We ran r2SCAN+D3(BJ)-ATM on AgLiO (I4/mmm) and found that its calculated minimum direct energy gap is 2.098 eV.
We ran DFT (PBE) on S3W (P4/nmm) and found that its mass per unit volume is 3.518 g/cm3, its mean nearest-neighbor separation is 2.227 Å, its a-axis length is 6.368 Å, its c is 6.518 Å and its mean first-shell distance at the S site is 2.287 Å.
We ran DFT (PBEsol) on AuAg7InSn (Pm) (+1.6% uniaxial strain along [001]) and found that its mean atomic volume is 18.2 Å³ per atom.
When AlInO3 (I4/mcm) is calculated with DFT (r2SCAN), the effective mass of electrons is 0.25 m0.
We ran GFN1-xTB (tight binding) on ordered W0.5Mo0.5SSe (Pm) (-3% biaxial strain in the (001) plane) (remark: doubtful: it relaxed to a cell whose proportions differ from the given one's by over 8%) and found that its directional harmonic mean hole mass ⟨1/mh*⟩⁻¹ is 1.028 m0, its elastic strain energy is 20.74 meV/atom and its ⟨σ∥⟩ (tension positive) is -6.545 GPa.
In experiments on CaPd2 (Fd-3m), a = 7.665 Å (powder). We ran DFT (PBE) on C15 CaPd2 (Fd-3m) and found that its a-axis length is 7.741 Å, its mass per unit volume is 7.245 g/cm3, its mean nearest-neighbor separation is 2.894 Å, its shortest Ca–X distance (X in the first shell) is 3.209 Å and its longest Ca–X distance (X = first-shell neighbor) is 3.352 Å.
We ran DFT (PBEsol) on Pb3HfTi2O9 (Cmmm) (remark: doubtful) and found that its directional harmonic mean hole mass ⟨1/mh*⟩⁻¹ is 0.452 m0.
In the lab, LaS (Fm-3m) shows a volume of 25.08 Å³/atom (diffraction). When rock-salt LaS is calculated with DFT (PBEsol), the mean atomic volume is 24.8 Å³ per atom.
We ran GFN1-xTB (tight binding) on ordered Ga0.75Al0.125In0.125P (Pm) (+1.6% uniaxial strain along [010]) and found that its mean atomic volume is 22.8 Å³ per atom.
We ran HSE06@PBE on Pb2ZrSnO6 (Cm) (-1.2% biaxial strain in the (001) plane) and found that its calculated minimum direct energy gap is 3.707 eV.
We ran SevenNet-0 (machine-learned potential) on N5Ti2VZr2 (R-3m) (-1.6% biaxial strain in the (0001) plane) and found that its elastic strain energy is 5.038 meV/atom and its ⟨σ∥⟩ (tension positive) is -4.865 GPa.
When BaLi2Si4 (Ima2) is calculated with PET-OMat-S (machine-learned potential), the mean atomic volume is 23.6 Å³ per atom.
When CdCo2O4 (Pmmn) is calculated with r2SCAN+rVV10 (remark: doubtful), the directional harmonic mean hole mass ⟨1/mh*⟩⁻¹ is 3.438 m0.
We ran DFT (r2SCAN) on a sheet of TiOCl (on the lattice of VOCl) and found that its electron work function is 5.18 eV.
We ran LAK on YGaAlN3 (Amm2) (on the lattice of YScAlN3) (remark: doubtful: the gap is so narrow that the bands may be crossed or inverted) and found that its calculated minimum direct energy gap is 0.069 eV.
We ran SevenNet-l3i5+D3(BJ) (machine-learned potential) on SSe3SnZr (P3m1) (-1.2% biaxial strain in the (0001) plane) and found that its elastic strain energy is 2.808 meV/atom and its ⟨σ∥⟩ (tension positive) is -1.536 GPa.